Formula, Symmetry, System, Functional, Remark, Result, expt.
ZrO2, P42/nmc, -0.75% biaxial strain in the (110) plane, HSE06@PBE, -, theoretical lowest direct bandgap 6.113 eV, "ZrO2 (tetragonal, P42/nmc): smallest direct gap 5.87 eV (film, nanostructure, 5 nm layers in Al2O3 nanolaminate, Al2O3 absorption subtracted, optical transmission and reflection)"
CeCuO4Sr, "I4mm, No. 107", -, PBE, -, volume 13.4 Å³/atom, -
GeBi2Sb2Te7, P3m1, -, LDA, doubtful: it includes the strain energy of another functional's geometry, E_f -0.13 eV atom⁻¹, -
EuTe, "Fm-3m, No. 225", +1% uniaxial strain along [111], PBE, -, ⟨v_F⟩ 1.647 10⁵ m/s; maximum site-projected spin moment 6.795 μB, "unstrained EuTe (NaCl type, Fm-3m): ordered moment 6.94 μB (for Eu, extrapolated to 0 K)"
AlBN2, "P-62m, No. 189", -, LDA, -, volume 10.6 Å³/atom, -
FeMn2Ni12Pt, "Pmmm, No. 47", -2% biaxial strain in the (010) plane, PBEsol, -, a-axis lattice constant 3.446 Å; unit-cell parameter b 7.227 Å; c-axis lattice parameter 6.941 Å; volumetric mass density 10.23 g/cm3; mean distance to the closest neighbouring atom 2.438 Å; shortest center-to-vertex distance in the Fe coordination polyhedron 2.437 Å, -
Co6Ge6Zr, "P6/mmm, No. 191", +0.8% biaxial strain in the (11-20) plane, LDA, -, out-of-plane strain ε_⊥ for the (11-20) orientation -0.542 %, -
AlCu4Si, "P-6m2, No. 187", -, r2SCAN+rVV10, doubtful: it includes the strain energy of another functional's geometry, E_f -0.01 eV atom⁻¹, -
MgCd2Zn3O6, C222, -0.5% biaxial strain in the (010) plane, PBE, -, volume 13.7 Å³/atom, -
BaSrMg4Sb4, P-3m1, on the lattice of BaSrMg4Bi4, HSE06@PBE, -, theoretical E_gap 1.46 eV, -
Ga5As3Sb2, R3m, +1.2% biaxial strain in the (11-20) plane, PET-OMat-S (machine-learned potential), -, "strain-induced change in total energy 2.691 meV atom⁻¹; average in-plane normal stress (+ tensile, − compressive) 1.330 GPa", -
BiFeSnSr, "I4/mmm, No. 139", -, PBEsol, -, volume 26.4 Å³/atom, -
Sr2BiTaO6, P4/mmm, -, PBE, -, a-axis lattice constant 4.277 Å; c-axis lattice parameter 8.563 Å; volumetric mass density 7.011 g/cm3; mean distance to the closest neighbouring atom 2.248 Å, -
FeLaPtSn2, "I-4m2, No. 119", -, PBE, -, DOS near E_F (about ±0.2 eV) 0.859 states/eV per atom; spin polarization ratio near the Fermi energy -42.71 %; maximum site-projected spin moment 2.482 μB, -
CsCl-type CoHf, -, -, WC, not the ground state; doubtful, DOS near E_F (about ±0.2 eV) 0.871 states/eV per atom; spin polarization ratio near the Fermi energy -1.23 %; maximum site-projected spin moment 0.858 μB, -
O6RuSnSr2, "I4/m, No. 87", -, HSEsol, -, maximum site-projected spin moment 1.190 μB, -
CCr2N, "P-6m2, No. 187", -3% uniaxial strain along [0001], PBE, -, theoretical E_gap 0.00 eV, -
InLi2Ni, "F-43m, No. 216", -, LDA, -, theoretical E_gap 0.00 eV, -
Cs2Mn3O4, "C2/c, No. 15", -, PBE+U, -, magnetic moment per atom 0.00 Bohr magnetons per atom, -
LaO4Ta, "I-4m2, No. 119", -, PBEsol, -, volume 16.0 Å³/atom, LaO4Ta (Cmc21): volume 13.61 Å³/atom (diffraction)
ordered Sn0.25Si0.75, "Fmm2, No. 42", +3% uniaxial strain along [001], PET-MAD-S 1.6 (machine-learned potential), -, lowest ω_opt(Γ) (< 0 if imaginary) 113.8 1/cm, -
O2Ti-II, -, +1.5% biaxial strain in the (100) plane, Buckingham (force field), -, volume 10.1 Å³/atom, unstrained O2Ti (P42/mnm): volume 10.41 Å³/atom (diffraction)
AlGa2In3N6, "P31m, No. 157", -, B3LYP, -, theoretical lowest direct bandgap 2.134 eV, -
trirutile-type F6Li2Ti, -, -3% biaxial strain in the (001) plane, PBEsol, -, "strain-induced change in total energy 7.684 meV atom⁻¹; average in-plane normal stress (+ tensile, − compressive) -4.008 GPa", -
C3Ta2Ti, "I4/mmm, No. 139", -, PBEsol, -, "DOS near E_F (about ±0.2 eV) 0.314 states/eV per atom; ħω_p (directional average) 6.725 eV; ħω_p,ab 6.759 eV; bare c-axis plasma frequency ω_p,c 6.657 eV; directionally averaged resistivity–mean free path product 8.597 10⁻¹⁶ Ω m²; ρ_0λ within the basal plane 8.686 10⁻¹⁶ Ω m²", -
Al4C5HfZr, "R3m, No. 160", -, PBE, -, DOS near E_F (about ±0.4 eV) 0.155 states/eV per atom, -
B3Ga2InN6, "P3m1, No. 156", at 3 GPa, HSE06@PBE, -, theoretical lowest direct bandgap 1.681 eV, -
As6BGaIn4, "Cm, No. 8", -, PET-OMAD-S (machine-learned potential), -, Debye temperature from elastic constants 261.4 K, -
GaSe, -, sheet, r2SCAN, -, E_vac − E_VBM 6.07 eV, -
NSeTa, "P2_1/c, No. 14", -, WC, doubtful: it includes the strain energy of another functional's geometry, E_f -0.77 eV atom⁻¹, -
ordered Sn0.125Si0.875, "P2_1/m, No. 11", +1.6% uniaxial strain along [001], LDA, -, a-axis lattice constant 6.788 Å; unit-cell parameter b 3.853 Å; c-axis lattice parameter 13.28 Å; volumetric mass density 3.067 g/cm3; mean distance to the closest neighbouring atom 2.374 Å; shortest center-to-vertex distance in the Sn coordination polyhedron 2.497 Å, -
ordered GaP0.5As0.25Sb0.25, "Cm, No. 8", -, GFN1-xTB (tight binding), -, compression modulus 62 GPa, -